Crystal, Space group, System, experimental value, Functional, Remark, Result
Ca12Al14O33, P1, -, -, "the study of doping limits (r2SCAN, against HSE06's band edges)", -, p-type doping limit relative to the valence band maximum 2.12 eV; n-type dopability limit below the conduction-band minimum (CBM) -0.75 eV
LiMg2Ni3, P6_3/mmc, -, -, DFT (r2SCAN), -, mass per unit volume 4.86 g/cc; energy relative to the most stable decomposition products 45 meV per atom; cohesive energy per atom 3.25 eV/atom; density of states at the Fermi level 0.67 per eV per atom
TmBiS3, P213, -, -, r2SCAN+rVV10, -, formation energy -1.4 eV/atom
CuRh2Se2S2, F-43m, (100) surface, -, RPBE, -, H adsorption energy (RPBE) 0.00 eV
ThH2S, Pmmn, -, -, "RPA on RPBE's orbitals, for r2SCAN's lowest face", -, RPA surface energy 0.92 J m-2
AgCdBeAlS4, Pc, -, -, r2SCAN+rVV10, -, B_0 76 GPa
SmNiGa, Pnma, (101) surface, -, RPBE, "on (101), nearest to Ni", RPBE activation energy for N2* dissociation 1.08 eV; RPBE energy barrier for dissociative chemisorption of N2(g) 0.59 eV; DFT-RPBE energy of side-by-side N2 dissociation products -0.38 eV; E_TS for N2 dissociation in RPBE 0.59 eV
LuInS2, R-3m, -, -, r2SCAN+rVV10, -, total magnetic moment per atom 0.0 μB/atom
Sc2VO5, P1, -, "Sc2VO5 (I-4): volume = 11.08 Å³/atom (296 K, diffraction)", r2SCAN+U, -, volume 11 Å^3/atom
Zn2ScTi2TaO10, Pbcm, -, -, r2SCANh, -, total magnetic moment per atom 0.0 μB/atom
Ti7V2Sn2C8, P3m1, -, -, DFT (r2SCAN), -, formation energy -0.8 eV/atom
HfVS3, C2/m, -, -, DFT (r2SCAN), -, B_0 60 GPa
Y5ThO9, C2/m, -, -, DFT (r2SCAN), -, B_0 155 GPa
LiGeO2F, C2/m, -, -, r2SCAN+rVV10, -, volume 9 Å^3/atom
ScHf2N, R3m, -, -, DFT (r2SCAN), -, total magnetic moment per atom 0.0 μB/atom
Y3ThN4, R-3m, -, -, r2SCAN+rVV10, -, formation energy -2.0 eV/atom